With DFT-r2SCAN, we obtain for As₂HfO₇ [P2₁/c] a number of electrons in occupied 5d states per Hf atom of 1.7, a centroid of the occupied Hf 5d PDOS (E_VBM = 0) of -3.08 eV, a number of electrons in occupied 4s states per As atom of 0.5, a centroid of the occupied As 4s PDOS (E_VBM = 0) of -8.41 eV, a number of electrons in occupied 4p states per As atom of 1.1 and a centroid of the occupied As 4p PDOS (E_VBM = 0) of -4.53 eV.
With DFT-r2SCAN, we obtain for Ca₈PdSn₂ [C2/m] an electronic density of states N(EF) with SO coupling of 0.34 per eV per atom.
With r²SCAN+rVV10, we obtain for PS₄Sb [P2₁/m] a number of electrons in occupied 5s states per Sb atom of 1.9, a centroid of the occupied Sb 5s PDOS (E_VBM = 0) of -8.37 eV, a number of electrons in occupied 5p states per Sb atom of 2.3, a number of electrons in occupied 3p states per P atom of 2.8, a number of electrons in occupied 3p states per S atom of 4.5 and a centroid of the occupied S 3p PDOS (E_VBM = 0) of -2.81 eV.
Calculations on Cu₃LaMn₄O₁₂ [Im3̄] with r²SCAN+U yield an incompressibility of 211 GPa.
With DFT-r2SCAN, we obtain for BaCaCuF₆ [Imma] an electron DOS mass mde of 25 m₀, an effective density of states in the conduction band at 300 K of 3.1e+21 per cm³, an energy separation to the next conduction band of the same spin of 2.90 eV, a mdh* of 23 m₀, an effective density of states at the valence band edge at 300 K of 2.7e+21 per cm³ and an energy separation to the next valence band of the same spin of 0.76 eV.
Calculations on Cs2RuCl6 [Fm-3m] with r²SCAN+rVV10 yield a largest on-site spin moment (sphere-integrated) of 1.35 μ_B.
Calculations on Cu3SiS4 [Pmn21] with DFT-r2SCAN yield a V/N of 17.4 Å³/atom.
Calculations on PPtS [Pbcn] with DFT-HSE06 yield a calculated energy band gap of 2.46 eV.
Calculations on BaP₃ [C2/m] with r²SCAN+rVV10 yield an elastic constant C11 of 81.9 GPa, an elastic constant C12 of 33.8 GPa, an elastic constant C13 of 27.7 GPa, an elastic constant C22 of 82.0 GPa, an elastic constant C23 of 35.0 GPa and an elastic constant C33 of 83.5 GPa.
In experiments on MgTe (P63mc), the formation enthalpy is -208 kJ/mol (powder, tabulated experimental enthalpy). With r²SCAN+rVV10, we obtain for MgTe [Cmcm] an E_f of -0.90 eV atom⁻¹.
Calculations on CaLaSi₃Zn [Fmmm] with DFT-r2SCAN (remark: metallic, and in good metals electrons carry most of the heat) yield a bulk/shear modulus ratio of 1.39, a speed of sound (longitudinal) of 5.96 km s⁻¹, a S-wave velocity VS of 3.61 km s⁻¹, a Debye velocity of 3.99 km s⁻¹, a ΘD of 429 K and a minimum lattice thermal conductivity κ_min of 0.95 W m-1 K-1.
Calculations on Ca₂Pd [P6̄2m] with DFT-r2SCAN yield an avg. Bader charge (Ca) of 1.23 e and an avg. Bader charge (Pd) of -2.46 e.
With r²SCAN+rVV10, we obtain for PbC₁₀N₂H₈Br₂ [C2/m] a mdh* of 4.9 m₀, an effective density of states at the valence band edge at 300 K of 2.7e+20 per cm³ and an energy spacing of the two uppermost valence bands of 0.92 eV.
Calculations on AgO₂Pd [C2/m] with DFT-HSE06 yield a calculated smallest direct gap of 1.99 eV and a calculated SOC-corrected band gap of 1.39 eV.
Calculations on Ga₆MgPd [C2/m] with DFT-r2SCAN yield a real permittivity ε′ at 633 nm of -27 and an ε″(633 nm) of 31.
With DFT-r2SCAN, we obtain for Ca₂Ga₅Pd₃ [Ibam] an intensity reflection coefficient at 450 nm of 50 %, an intensity reflection coefficient at 550 nm of 60 %, an intensity reflection coefficient at 633 nm of 67 % and an intensity reflection coefficient at 650 nm of 67 %.
Calculations on CuO₆P₂ [C2/c] with DFT-r2SCAN yield a number of electrons in occupied 3d states per Cu atom of 9.2, a centroid of the occupied Cu 3d PDOS (E_VBM = 0) of -1.81 eV, a number of electrons in occupied 3p states per P atom of 1.1, a centroid of the occupied P 3p PDOS (E_VBM = 0) of -6.62 eV, a number of electrons in occupied 2p states per O atom of 4.9 and a centroid of the occupied O 2p PDOS (E_VBM = 0) of -4.01 eV.
With DFT-r2SCAN, we obtain for L10 FePt [P4/mmm] a number of electrons in occupied 3d states per Fe atom of 6.5, a centroid of the occupied Fe 3d PDOS (EF = 0) of -3.30 eV, a number of electrons in occupied 5d states per Pt atom of 9.0 and a centroid of the occupied Pt 5d PDOS (EF = 0) of -3.79 eV.
Calculations on CoKLiO₃ [Cmcm] with DFT-r2SCAN yield a Néel transition temperature of 81 K and a slowest magnon speed of 5.6 km s⁻¹.
Calculations on AuBa₈P₅ [I4̄] with r²SCAN+rVV10 shifted to the HSE06 gap yield a refractive index in the long-wavelength limit of 3.08, an ion-clamped dielectric constant of 9.46, an index of refraction n for 589 nm light of 3.87, a long-wavelength birefringence of 0.211, a birefringence Δn at 589 nm of 0.269 and an optical absorption edge at 1 μm⁻¹ (direct transitions only) of 1.57 eV.
Calculations on Cl₅GaInLi [C2/c] with r²SCAN+rVV10 yield an avg. Bader charge (Li) of 0.92 e, an avg. Bader charge (In) of 0.81 e, an avg. Bader charge (Ga) of 1.66 e and an avg. Bader charge (Cl) of -0.68 e.
With DFT-r2SCAN, we obtain for AgAuRhY [Pmmm] an interband ε2 at 0.5 eV of 8.7, an interband ε2 at 0.75 eV of 17, an interband ε2 at 1 eV of 29, an interband ε2 at 1.25 eV of 40, an interband ε2 at 1.5 eV of 43 and an interband ε2 at 2 eV of 25.
Calculations on Pa₂PuRb₂Se₆ [C2/m] with r²SCAN+rVV10 yield a number of electrons in occupied 5f states per Pu atom of 5.6, a centroid of the occupied Pu 5f PDOS (EF = 0) of -0.76 eV, a number of electrons in occupied 4p states per Se atom of 4.6 and a centroid of the occupied Se 4p PDOS (EF = 0) of -3.66 eV.
Calculations on Ga₂La₄Sn₅ [P2/m] with DFT-r2SCAN yield a plasma frequency of 2.91 eV, an rms electron group velocity at EF of 5.52 ×10⁵ m/s, a product of resistivity and mean free path of 33.9 ×10⁻¹⁶ Ω m², a ħω_p,min of 2.41 eV, a maximum plasma energy ħω_p of 3.66 eV and a figure of merit ρλ along the optimal transport axis of 24.4 ×10⁻¹⁶ Ω m².
With DFT-r2SCAN, we obtain for CuPRu [Pmn2₁] a real permittivity ε′ at 633 nm of 2.0 and an ε″(633 nm) of 19.
With DFT-r2SCAN, we obtain for Ba2In2Sn [C2/m] a number of electrons in occupied 5p states per Ba atom of 6.0, a centroid of the occupied Ba 5p PDOS (EF = 0) of -14.14 eV, a number of electrons in occupied 5s states per In atom of 1.4, a centroid of the occupied In 5s PDOS (EF = 0) of -5.34 eV, a number of electrons in occupied 5p states per In atom of 2.6 and a centroid of the occupied In 5p PDOS (EF = 0) of -1.82 eV.
With r²SCAN+rVV10, we obtain for C10H6N2O6Re2 [P21/m] a calculated min. direct gap (incl. SOC) of 2.05 eV.
With DFT-r2SCAN, we obtain for β-K2SO4-type Cs₂O₄Se a bulk/shear modulus ratio of 2.08, a speed of sound (longitudinal) of 3.01 km s⁻¹, a S-wave velocity VS of 1.63 km s⁻¹, a Debye velocity of 1.82 km s⁻¹, a ΘD of 194 K and a minimum lattice thermal conductivity κ_min of 0.45 W m-1 K-1.
With DFT-r2SCAN, we obtain for Ba₂O₆RuTb [Fm3̄m] a total magnetic moment μ_tot excluding 4f electrons of 0.00 μB per formula unit.
Calculations on Ga₁₂InY₄ [Im3̄m] with DFT-r2SCAN yield a V/N of 19.7 Å³/atom.
Calculations on Ni₂Sc₃ [R3̄] with DFT-r2SCAN yield a volume-normalized absorption cross section of a small nanosphere in water (400–700 nm) of 17 μm²/μm³ and a volume-normalized absorption cross section of a small nanosphere in water (700–1350 nm) of 5.5 μm²/μm³.
Calculations on Ca₂InNSb [P4/mmm] with DFT-r2SCAN yield a V/N of 22.2 Å³/atom.